DFT results

r2SCAN0 run on inverse spinel copper ferrite in No. 74 finished: calculated Eg (direct) = 3.96 eV
CAM-B3LYP run on rock-salt LaP in Fm-3m, on the r2SCAN structure finished: calculated Eg (direct) = 2.99 eV
r2SCAN0 run on LiNb₃O₈ (lithium triniobate) in No. 14 finished: calculated Eg (direct) = 5.88 eV; vs experiment: band gap = 3.89 eV (powder, optical absorption edge)
vdW-DF3-opt2 run on KSbSe₂ in No. 2 finished: calculated Eg (direct) = 1.29 eV
revPBE run on rock-salt germanium telluride finished: calculated Eg (direct) = 0.43 eV
DD-RSH-CAM with spin-orbit coupling run on KY(TeO3)2 in Pnma, on the r2SCAN structure finished: calculated Eg (direct) = 5.70 eV
r2SCAN+rVV10 run on Al₂W₃O₁₂ (aluminum tungstate) in No. 60 finished: calculated Eg (direct) = 5.09 eV
r2SCANh run on rutile MnF2 in P42/mnm finished: calculated Eg (direct) = 4.27 eV; vs experiment: band gap = 9.0 eV (rutile)
HSE06+D3 run on Ruddlesden-Popper strontium orthotitanate in No. 139 finished: calculated Eg (direct) = 3.79 eV
HSE06, corrected for spin-orbit coupling run on monoclinic sodium antimony disulfide finished: calculated Eg (direct) = 1.60 eV; vs experiment: NaSbS2 (alloy, Fm-3m): smallest direct gap = 2.0 eV (film, optical absorption)
r2SCAN0 run on Ba₂TiO₄ (barium orthotitanate) in No. 14 finished: calculated Eg (direct) = 7.00 eV
an optimally tuned hybrid with spin-orbit coupling run on BaLa2In2S7 in Pbam, on the r2SCAN structure finished: calculated Eg (direct) = 2.65 eV
PBE0 run on PrLuSe₃ in No. 63 (remark: 4f levels left out) finished: calculated Eg (direct) = 2.28 eV
r2SCAN0 run on bixbyite yttrium oxide, r2SCAN-optimized structure finished: calculated Eg (direct) = 6.71 eV; vs experiment: band gap = 5.6 eV (cubic)
HSE06 with spin-orbit coupling run on chalcopyrite copper gallium telluride, using the r2SCAN-rVV10 relaxed structure finished: calculated Eg (direct) = 1.14 eV; vs experiment: band gap = 1.23 eV (chalcopyrite)
G0W0@HSE06 run on Rb₅Li₆B₁₁O₂₂ in No. 5, r2SCAN-optimized structure finished: calculated Eg (direct) = 8.35 eV